DFT results

| compound | space group | system | method | remark | bulk modulus [GPa] | experiment |
|---|---|---|---|---|---|---|
| cubic ScInN2 | No. 227 | - | SevenNet-l3i5+D3(BJ) (machine-learned potential) | - | 181 | - |
| hexagonal InN | No. 194 | - | MACE-MPA-0 (machine-learned potential) | - | 169 | InN (wurtzite, P63mc): bulk modulus 125 GPa (X-ray diffraction) |
| Ba2PbMoO6 | P4/mmm | - | GGA-PBE | - | 84 | - |
| tetragonal ScInAl2N4 | No. 82 | - | GGA-PBEsol | - | 169 | - |
| wurtzite AlN | P63mc | - | LDA | - | 203 | bulk modulus 210.4 GPa (wurtzite, derived from measured elastic constants) |
| rhombohedral GeS | No. 160 | - | GGA-PBE | - | 39 | GeS (alpha-SnS type, Pnma): bulk modulus 40.7 GPa |
| cubic PtAg3 | No. 221 | - | PET-OMat-S (machine-learned potential) | - | 122 | - |
| Zn2SSe | P-4m2 | - | GGA-PBE | - | 63 | - |
| In4Se3S | P3m1 | - | PET-OMat-S+D3(BJ) (machine-learned potential) | - | 28 | - |
| rhombohedral BiInSe2Te | No. 160 | - | PET-OMAD-S+D3(BJ) (machine-learned potential) | - | 54 | - |
| cubic WO3 | - | - | GGA-PBEsol | - | 247 | WO3 (P21/c): bulk modulus 27 GPa |
| Zn2SeTe | R3m | - | Stillinger-Weber (force field) | - | 78 | - |
| cubic TaCo3 | No. 221 | using the FeCo3 cell parameters | PET-OMat-S (machine-learned potential) | - | 351 | - |
| Cu | Fm-3m | - | WC | - | 170 | bulk modulus 137 GPa |
| tetragonal Ba2VRuO6 | No. 123 | - | PET-OMat-S (machine-learned potential) | - | 156 | - |
| orthorhombic Cd4SSe2Te | No. 25 | - | Stillinger-Weber (force field) | - | 51 | - |
| cubic PbGe | No. 216 | using the PbSn cell parameters | PET-OMat-S (machine-learned potential) | - | 14 | - |
| monoclinic In2Ga3Al3N8 | No. 6 | - | MACE-MPA-0 (machine-learned potential) | - | 158 | - |
| monoclinic Hg5S3Se2 | No. 8 | - | Stillinger-Weber (force field) | - | 61 | - |
| hexagonal VSiC2 | No. 186 | - | PET-OMat-S (machine-learned potential) | - | 191 | - |
| ZnCr2O4 | I41/amd | - | PET-OMat-S (machine-learned potential) | doubtful | 172 | ZnCr2O4 (spinel, Fd-3m): bulk modulus 183.1 GPa |
| Na3Au | Fm-3m | - | GGA-PBEsol | - | 22 | - |
| VFe2Al | Fm-3m | - | MACE-MPA-0 (machine-learned potential) | - | 220 | - |
| rhombohedral KBiS2 | No. 166 | - | GGA-PBE | - | 38 | - |
| fluorite-type PtSn2 | - | - | GGA-PBEsol | - | 108 | - |
| Pb2ZrTiO6 | P4/mmm | - | r²SCAN | - | 181 | PbZr0.5Ti0.5O3 (alloy): bulk modulus 76 GPa (ceramic, sample possibly porous) |
| orthorhombic Ta2Nb3CN4 | No. 38 | - | PET-OMat-S (machine-learned potential) | - | 314 | - |
| orthorhombic In3P2Sb | No. 21 | - | PET-OMAD-S (machine-learned potential) | - | 55 | - |
| ZnO | - | - | LDA | - | 158 | bulk modulus 143.5 GPa (zincite, single crystal, 298 K, adiabatic) |
| tetragonal V4Au5 | No. 139 | - | PET-MAD-S 1.6 (machine-learned potential) | - | 155 | - |
| WSe2 | P63/mmc | on the lattice of WS2 | PET-MAD-S 1.6+D3(BJ) (machine-learned potential) | - | 102 | unstrained WSe2 (P63/mmc): bulk modulus 72 GPa |
| cubic perovskite PbSnO3 | - | - | PET-OMat-S (machine-learned potential) | - | 144 | - |